With r²SCAN+rVV10 shifted to the HSE06 gap, we obtain for CsCeTe4 (P4/nbm) a refractive index at long wavelengths of 2.77, an electronic permittivity of 7.68, a refractive index at 589 nm of 3.06, a birefringence at long wavelengths of 0.677, a birefringence at 589 nm of 0.804 and an onset of direct absorption at 1 per μm of 1.76 eV. With r²SCAN+rVV10 shifted to the HSE06 gap, we obtain for monoclinic InNaRbCl₃ (P2₁/m, no. 11) a refractive index at long wavelengths of 1.73, an electronic permittivity of 2.99, a refractive index at 589 nm of 1.78, a birefringence at long wavelengths of 0.034, a birefringence at 589 nm of 0.046 and a Abbe number of 19. With r²SCAN+U+rVV10 shifted to the HSE06 gap, we obtain for orthorhombic CoLiBr₃ (Ama2, no. 40) a refractive index at long wavelengths of 1.79, an electronic permittivity of 3.22, a refractive index at 589 nm of 1.83, a birefringence at long wavelengths of 0.048, a birefringence at 589 nm of 0.056 and a Abbe number of 27. Calculations on trigonal NpNaCsF₆ (P3̄1c, no. 163) with r²SCAN shifted to the HSE06 gap yield a refractive index at long wavelengths of 1.40, an electronic permittivity of 1.97, a refractive index at 589 nm of 1.41, a birefringence at long wavelengths of 0.012, a birefringence at 589 nm of 0.012 and a Abbe number of 77. With r²SCAN shifted to the HSE06 gap, we obtain for monoclinic ULa₂Sr₃N₆ (C2/m, no. 12) a refractive index at long wavelengths of 2.57, an electronic permittivity of 6.61, a refractive index at 589 nm of 2.88, a birefringence at long wavelengths of 0.113, a birefringence at 589 nm of 0.177 and an onset of direct absorption at 1 per μm of 2.35 eV. Calculations on SrVMoO6 (P1) with r²SCAN+U shifted to the HSE06 gap yield a refractive index at long wavelengths of 2.11, an electronic permittivity of 4.45, a refractive index at 589 nm of 2.20, a birefringence at long wavelengths of 0.284, a birefringence at 589 nm of 0.346 and an onset of direct absorption at 1 per μm of 2.64 eV. Calculations on rhombohedral ordered K₀.₅Na₀.₅AlBr₄ (R3̄, no. 148) with r²SCAN+rVV10 shifted to the HSE06 gap yield a refractive index at long wavelengths of 1.74, an electronic permittivity of 3.04, a refractive index at 589 nm of 1.77, a birefringence at long wavelengths of 0.009, a birefringence at 589 nm of 0.010 and a Abbe number of 37. Calculations on monoclinic CrCoLi₄O₆ (C2, no. 5) with r²SCAN+U shifted to the HSE06 gap yield a refractive index at long wavelengths of 2.30, an electronic permittivity of 5.28, a refractive index at 589 nm of 2.46, a birefringence at long wavelengths of 0.268, a birefringence at 589 nm of 0.324 and an onset of direct absorption at 1 per μm of 2.41 eV. With r²SCAN shifted to the HSE06 gap, we obtain for rhombohedral Ba₂MgB₂O₆ (R3̄m, no. 166) a refractive index at long wavelengths of 1.78, an electronic permittivity of 3.18, a refractive index at 589 nm of 1.80, a birefringence at long wavelengths of 0.083, a birefringence at 589 nm of 0.088 and a Abbe number of 60. Calculations on monoclinic Ba₃La₂C₅O₁₅F₂ (C2/m, no. 12) with r²SCAN shifted to the HSE06 gap yield a refractive index at long wavelengths of 1.69, an electronic permittivity of 2.86, a refractive index at 589 nm of 1.71, a birefringence at long wavelengths of 0.136, a birefringence at 589 nm of 0.143 and a Abbe number of 68. Calculations on orthorhombic PtCs₂Br₃Cl (Amm2, no. 38) with r²SCAN+rVV10 shifted to the HSE06 gap yield a refractive index at long wavelengths of 1.76, an electronic permittivity of 3.10, a refractive index at 589 nm of 1.80, a birefringence at long wavelengths of 0.173, a birefringence at 589 nm of 0.199 and a Abbe number of 27. Calculations on orthorhombic CuCs₂Cl₄ (Pnma, no. 62) with r²SCAN+rVV10 shifted to the HSE06 gap yield a refractive index at long wavelengths of 1.69, an electronic permittivity of 2.86, a refractive index at 589 nm of 1.75, a birefringence at long wavelengths of 0.057, a birefringence at 589 nm of 0.115 and an onset of direct absorption at 1 per μm of 2.59 eV. Experimentally, it has a refractive index of 1.648 (at 589 nm, middle principal value). With r²SCAN shifted to the HSE06 gap, we obtain for rhombohedral Al₃Rb₂CsF₁₂ (R3̄m, no. 166) a refractive index at long wavelengths of 1.41, an electronic permittivity of 1.99, a refractive index at 589 nm of 1.42, a birefringence at long wavelengths of 0.002, a birefringence at 589 nm of 0.002 and a Abbe number of 120. Calculations on trigonal ordered K₀.₅Li₀.₅BeAs (P3̄m1, no. 164) with r²SCAN shifted to the HSE06 gap yield a refractive index at long wavelengths of 2.70, an electronic permittivity of 7.28, a refractive index at 589 nm of 3.16, a birefringence at long wavelengths of 0.217, a birefringence at 589 nm of 0.358 and an onset of direct absorption at 1 per μm of 2.37 eV. With r²SCAN+U shifted to the HSE06 gap, we obtain for tetragonal CoZnCa₄Si₄O₁₄ (P4̄, no. 81) a refractive index at long wavelengths of 1.69, an electronic permittivity of 2.85, a refractive index at 589 nm of 1.71, a birefringence at long wavelengths of 0.004, a birefringence at 589 nm of 0.003 and a Abbe number of 55. Calculations on tetragonal WCr₄F₁₂ (I4/mmm, no. 139) with r²SCAN+U shifted to the HSE06 gap yield a refractive index at long wavelengths of 1.53, an electronic permittivity of 2.33, a refractive index at 589 nm of 1.55, a birefringence at long wavelengths of 0.018, a birefringence at 589 nm of 0.012 and an onset of direct absorption at 1 per μm of 3.72 eV. With r²SCAN shifted to the HSE06 gap, we obtain for BaSeO3 (R3c) a refractive index at long wavelengths of 1.91, an electronic permittivity of 3.66, a refractive index at 589 nm of 1.95, a birefringence at long wavelengths of 0.136, a birefringence at 589 nm of 0.148 and a Abbe number of 35. Calculations on monoclinic TiCs₂Br₄Cl₂ (C2/m, no. 12) with r²SCAN+rVV10 shifted to the HSE06 gap yield a refractive index at long wavelengths of 2.00, an electronic permittivity of 4.01, a refractive index at 589 nm of 2.15, a birefringence at long wavelengths of 0.079, a birefringence at 589 nm of 0.134 and a Abbe number of 6.5. Calculations on triclinic V₂CuF₁₂ (P1̄, no. 2) with r²SCAN+rVV10 shifted to the HSE06 gap yield a refractive index at long wavelengths of 1.75, an electronic permittivity of 3.05, a refractive index at 589 nm of 1.79, a birefringence at long wavelengths of 0.069, a birefringence at 589 nm of 0.075 and a Abbe number of 24. Calculations on trigonal MnSrTeO₆ (P312, no. 149) with r²SCAN+U shifted to the HSE06 gap yield a refractive index at long wavelengths of 1.97, an electronic permittivity of 3.89, a refractive index at 589 nm of 2.03, a birefringence at long wavelengths of 0.131, a birefringence at 589 nm of 0.155 and a Abbe number of 22. Calculations on K2VBr2Cl4 (I4/m) with r²SCAN+U+rVV10 shifted to the HSE06 gap yield a refractive index at long wavelengths of 1.98, an electronic permittivity of 3.91, a refractive index at 589 nm of 2.15, a birefringence at long wavelengths of 0.022, a birefringence at 589 nm of 0.044 and an onset of direct absorption at 1 per μm of 2.45 eV. Calculations on cubic CuMgP (F4̄3m, no. 216) with r²SCAN shifted to the HSE06 gap yield a refractive index at long wavelengths of 3.13, an electronic permittivity of 9.80, a refractive index at 589 nm of 3.60, an onset of direct absorption at 1 per μm of 1.83 eV, a computed onset above band gap of 0.26 eV and an onset of direct absorption at 10 per μm of 2.70 eV. With r²SCAN+U shifted to the HSE06 gap, we obtain for monoclinic Mn₂CuTl₃Cl₉ (C2/m, no. 12) a refractive index at long wavelengths of 2.17, an electronic permittivity of 4.70, a refractive index at 589 nm of 2.73, a birefringence at long wavelengths of 0.239, a birefringence at 589 nm of 1.613 and an onset of direct absorption at 1 per μm of 1.53 eV. Calculations on monoclinic Tc₂Br₃F₃ (P2/c, no. 13) with r²SCAN+rVV10 shifted to the HSE06 gap yield a refractive index at long wavelengths of 2.25, an electronic permittivity of 5.05, a refractive index at 589 nm of 2.46, a birefringence at long wavelengths of 0.267, a birefringence at 589 nm of 0.365 and an onset of direct absorption at 1 per μm of 2.54 eV.